DFT results

crystal & space group & case & theory & result & experimental value \\
\hline
As (arsenic) & Pm-3m, #221 & - & PBEsol & volume 19 Å³ per atom & As (R-3m): volume = 21.33 Å³/atom (78 K, diffraction) \\
Ga$_{7}$N$_{2}$P$_{2}$As$_{3}$ & Cm, #8 & - & N12 & computed band gap 0.3 eV & - \\
ordered MgSn$_{0.5}$Si$_{0.5}$As$_{2}$ & I-4, #82 & (100)-plane biaxial strain: -2% & PET-MAD-S 1.6 (machine-learned potential) & energy relative to the unstrained cell 5.119 meV/atom; mean in-plane stress, positive in tension -1.650 GPa & - \\
PbGe$_{7}$ & P-4m2, #115 & - & r2SCAN & density 5.967 g/cm³; mean distance to the nearest neighbour 2.506 Å; lattice constant a 4.113 Å; lattice constant c 11.77 Å; mean distance from the Pb site to its 4 nearest neighbours 2.670 Å & - \\
ordered Rb$_{0.5}$K$_{0.5}$Cu$_{2}$Cl$_{2}$I & Pm, #6 & +4.5% biaxial strain in (100), no Poisson relaxation & HSE06 & computed smallest direct gap 3.349 eV; hole mass (harmonic mean over directions) 4.742 m_e; energy relative to the unstrained cell 6.554 meV/atom; mean in-plane stress, positive in tension 0.813 GPa & - \\
ordered PbZnS$_{0.5}$Se$_{1.5}$ & Cm, #8 & - & PBEsol & formation energy -0.5 eV per atom & - \\
BaGeAs2O8 & C2/m & +0.8% biaxial strain in the (001) plane & r2SCAN & median energy of the optical transitions 10.71 eV; energy relative to the unstrained cell 0.864 meV/atom; mean in-plane stress, positive in tension 1.528 GPa & - \\
TaMoIr$_{2}$Co$_{4}$ & Amm2, #38 & - & mBEEF & volume 13 Å³ per atom & - \\
InFeTa2O8 & Cm & - & HSE06 & largest spin moment on one atom 4.247 μB & - \\
ZrFeSi & P4/nmm, #129 & fixed LuFeSi cell & WC & density of states within about 0.2 eV of the Fermi level 0.434 states/eV per atom & - \\
SiO$_{2}$ (silicon dioxide) & Ia-3d, #230 & (111)-plane biaxial strain: -1.5% & DD-PBE0 & computed smallest direct gap 10.62 eV & unstrained SiO2 (P42/mnm): optical gap = 8.75 eV (single crystal, 290 K, optical absorption threshold) \\
ordered Hg$_{0.75}$Mg$_{0.25}$S & Amm2, #38 & - & r2SCAN & computed smallest direct gap 0.514 eV & - \\